Calculated properties

Task: estimate the r2SCAN result for VPt<sub>3</sub> [P6<sub>3</sub>/mmc, no. 194] (NSP calculation).
Answer: calculated band gap 0.00 eV

Task: estimate the PBEsol result for HfNb4 [C2/m] (on the lattice of TiNb4).
Answer: D(E) averaged from about 0.2 eV below to about 0.2 eV above E<sub>F</sub> 1.371 states/eV per atom, VRH shear modulus G 39.72 GPa, VRH Young's modulus 111.5 GPa, Voigt-Reuss-Hill Poisson ratio ν<sub>VRH</sub> 0.404, longitudinal sound speed in the polycrystalline material 4.834 km/s and speed of sound (shear waves, polycrystal) 1.938 km/s

Q: What does r2SCAN give for AgCuAlInTe<sub>4</sub> [I-4, no. 82]?
A: The calculated smallest valence-to-conduction band gap at the same k-point is 0.508 eV.

Task: estimate the PET-OMat-S (machine-learned potential) result for RuIrNi2Al4 [Pmm2].
Answer: formation enthalpy -0.74 eV per atom

Q: What does PBEsol+D3(BJ) give for zinc thiogallate [Fd-3m, no. 227]?
A: The calculated band gap is 1.31 eV.

Task: estimate the HSE06 result for TiNb<sub>2</sub>Ru<sub>4</sub>Al [R-3m, no. 166].
Answer: V/N 14.6 A^3/atom

Q: What does PET-OMat-S (machine-learned potential) give for YRu<sub>3</sub>AlSb [P-6m2, no. 187]?
A: The frequency of the lowest Γ-point optical mode (negative values denote imaginary frequencies) is -59.07 cm⁻¹.

Q: What does PBEsol give for Ni<sub>5</sub>Si [P-62m, no. 189] (using the Cu<sub>5</sub>Si cell parameters)?
A: The D(E) averaged from about 0.2 eV below to about 0.2 eV above E<sub>F</sub> is 1.481 states/eV per atom.

Q: What does WC give for FeCSi [C2/m, no. 12] (FM spin arrangement) (remark: doubtful: it includes the strain energy of another functional's geometry)?
A: The formation enthalpy is 0.20 eV per atom.

Task: estimate the PBEsol result for AlPO4 [Cmcm].
Answer: V/N 9.8 A^3/atom
Measurements on AlPO4 (P3121) find a volume of 12.86 Å³/atom (diffraction).

Task: estimate the HSE03 result for AuGe<sub>4</sub> [Ccce, no. 68] (remark: doubtful: the k-mesh, or the interpolation on it, may be too coarse).
Answer: D(E) averaged from about 0.2 eV below to about 0.2 eV above E<sub>F</sub> 0.375 states/eV per atom

Q: What does r2SCAN give for CoPtCu5 [R3m] (-1.2% biaxial strain in the (0001) plane)?
A: The magnetization M is 0.26 Bohr magnetons per atom.